DFT results

When CoPS (space group Pmn2<sub>1</sub>) (uniaxial [100] strain of +1%) is calculated with optB88-vdW, the volume is 13.8 Å³/atom. When ordered KTe<sub>0.5</sub>Se<sub>1.5</sub> (space group Cc) is calculated with HSE06, the calculated smallest direct gap is 2.680 eV. We ran MACE-MPA-0 (machine-learned potential) on TaSi<sub>3</sub>C<sub>4</sub> (space group P3m1) and found that its lowest optical phonon at the zone centre (negative if imaginary) is 94.85 cm⁻¹. We ran LDA on Mo (space group Im-3m) (uniaxial [001] strain of -1.5%) and found that its density of states within about 0.2 eV of the Fermi level is 0.643 states/eV per atom, its mean Fermi velocity is 7.822 10⁵ m/s, its Drude plasma energy (mean over directions) is 8.736 eV, its Drude plasma energy (in the basal plane) is 8.695 eV, its Drude plasma energy (along c) is 8.816 eV and its resistivity times mean free path, ρλ (mean over directions) is 5.915 10⁻¹⁶ Ω m². Experiment gives Mo (Im-3m) a product of resistivity and mean free path of 6.2 10⁻¹⁶ Ω m² (film, 295 K, by Fuchs' model, Fuchs-Sondheimer fit of resistivity against thickness). Experiment gives unstrained Mo (Im-3m) a plasma energy of 7.5 eV, a plasma energy of 7.46 eV (Drude fit by eye to infrared optical constants) and a plasma energy of 5.78 eV (from infrared Drude fit, optical). When Sr<sub>2</sub>Ag (space group I4/mcm) is calculated with r2SCAN, the resistivity times mean free path, ρλ (along c) is 19.92 10⁻¹⁶ Ω m². We ran PBEsol on D022 TaNi<sub>3</sub> (-1.2% biaxial strain parallel to (100)) (remark: without LO-TO splitting) and found that its highest zone-center phonon frequency is 258 cm-1. We ran r2SCAN on ordered In<sub>0.8</sub>Ga<sub>0.2</sub>As<sub>0.6</sub>Sb<sub>0.4</sub> (space group R3m) (pressure: 6 GPa) and found that its volume is 27.3 Å³/atom. When ordered LiTa<sub>0.5</sub>Nb<sub>0.5</sub>O<sub>3</sub> (space group Amm2) is calculated with r2SCAN (remark: without LO-TO splitting), the highest zone-center phonon frequency is 889 cm-1. When ordered Sc<sub>0.4</sub>In<sub>0.2</sub>Al<sub>0.4</sub>N (space group R3m) is calculated with SevenNet-0+D3(BJ) (machine-learned potential), the shear modulus (Hill average) is 104.7 GPa, the Young's modulus (Hill average) is 271.8 GPa, the elastic constant C11 is 353.4 GPa, the elastic constant C12 is 178.8 GPa, the elastic constant C13 is 127.1 GPa and the elastic constant C33 is 440.0 GPa. When Zr2MoSi6 (space group C222) is calculated with r2SCAN, the density of states within about 0.2 eV of the Fermi level is 0.240 states/eV per atom. When CrNi<sub>5</sub> (space group F-43m) is calculated with r2SCAN (remark: not the ground state), the net magnetic moment is 1.16 μB/atom. We ran HSE06 on Cd3SSeTe (space group Cm) and found that its volume is 29.7 Å³/atom. We ran r2SCAN on BaSrPdMg (space group R3m) and found that its density is 3.829 g/cm³, its mean distance to the nearest neighbour is 3.063 Å, its lattice constant a is 4.623 Å, its lattice constant c is 25.00 Å and its mean distance from the Mg site to its 3 nearest neighbours is 2.669 Å. When Sc4P3Se (space group Pm-3m) (on the lattice of Sc4As3Se) is calculated with LDA, the density of states within about 0.2 eV of the Fermi level is 0.219 states/eV per atom. When LiRh<sub>2</sub>In (space group Fm-3m) is calculated with PBEsol+SOC, the density of states within about 0.2 eV of the Fermi level is 0.839 states/eV per atom and the mean Fermi velocity is 4.488 10⁵ m/s. We ran HSE06 on ZrTa<sub>3</sub>Ge<sub>2</sub> (space group Fmm2) and found that its volume is 17.4 Å³/atom.